First-principles data

We ran PBEsol+U on EuHCl in P4/nmm, no. 129 (+1% uniaxial strain along [110], other dimensions held) and found that its magnetic moment per atom is 2.33 Bohr magnetons per atom.
When Cs2KNiF6 (cesium potassium nickel fluoride) in Fm-3m, no. 225 is calculated with PET-OMat-S (machine-learned potential), the vL (polycrystal) is 3.483 km/s, the polycrystalline shear wave velocity is 1.822 km/s and the ΘD (elastic) is 227.5 K.
We ran LDA on Ga2Al3NP4 in R3m, no. 160 (on the lattice of Ga2Al3NAs4) (remark: doubtful: the gap is so narrow that the bands may be crossed or inverted) and found that its calculated energy gap is 0.04 eV.
We ran LDA on intermetallic Ti4FeCu3 in P4/mmm, no. 123 and found that its magnetic moment per atom is 0.13 Bohr magnetons per atom.
We ran r²SCAN on K2ZnSe2 (potassium zinc selenide) in Ibam, no. 72 (on the lattice of K2MnSe2) and found that its ΘD (elastic) is 192.9 K.
We ran DD-r2SCANH on KAuS2 (potassium gold sulfide) in Cmcm, no. 63 (on the lattice of RbAuS2) and found that its calculated direct band gap is 3.062 eV.
When RbCrI3 (rubidium chromium iodide) in C2/m, no. 12 (spins alternating (001) planes) is calculated with PBEsol, the V/N is 36.1 Å3/atom. Experimentally, RbCrI3 (C2) has a volume of 37.65 Å³/atom (diffraction).
When intermetallic CoNiAl in I4mm, no. 107 is calculated with LDA (remark: doubtful: it includes the strain energy of another functional's geometry), the E_f is -0.33 eV/atom.
We ran MACE-MPA-0+D3(BJ) (machine-learned potential) on LiZrCoSi (lithium zirconium cobalt silicide) in F-43m, no. 216 (on the lattice of LiZrIrSi) and found that its G_Hill is 70.81 GPa, its polycrystalline Young's modulus (Hill) is 165.7 GPa, its elastic stiffness constant C11 is 154.4 GPa, its elastic stiffness constant C12 is 48.27 GPa, its elastic stiffness constant C44 is 85.88 GPa and its Poisson's ratio (Voigt–Reuss–Hill average) is 0.170.
When C6H6Se4 in P21 (at 1 GPa) is calculated with r2SCAN+D3(BJ), the effective mass of electrons is 2.17 m0.
When intermetallic MoMnFeZn in F-43m, no. 216 is calculated with PBEsol, the E_f is 0.08 eV/atom.
We ran r2SCAN+D3(BJ) on MgSn2O3 in C2/m (-2% biaxial strain in the (001) plane) and found that its hole effective mass (harmonic mean over directions) is 0.898 m0, its strain energy per atom is 7.782 meV/atom and its mean in-plane normal stress in the tension-positive convention is -3.631 GPa.